Benchmark for UO2(O2)·4H2O (C2/c)

Volume. Calculations give 9.36 Å³/atom with r²SCAN+rVV10 and 9.78 Å³/atom with DFT (r2SCAN). Measurements give 9.79 Å³/atom (diffraction).

Formation energy. Calculations give -1.505 eV/atom with r²SCAN+rVV10 and -1.483 eV/atom with DFT (r2SCAN). Measurements give -2384.7 kJ/mol for UO4(H2O)4, or -1.4539 eV/atom (formation enthalpy, 298.15 K, precipitation calorimetry), -2344 kJ/mol for UH8O8, or -1.429 eV per atom (formation enthalpy, at 25 °C, by oxide melt solution calorimetry) and -2394.8 kJ/mol for UO4(H2O)4, or -1.46 eV/atom (formation enthalpy, single crystal, 298.15 K).

Density. Calculations give 3.74 g/cm³ with DFT (r2SCAN) and 3.9 g/cm³ with r²SCAN+rVV10. Measurements give 3.64 g/cm³ (studtite, calculated from lattice constants, X-ray cell).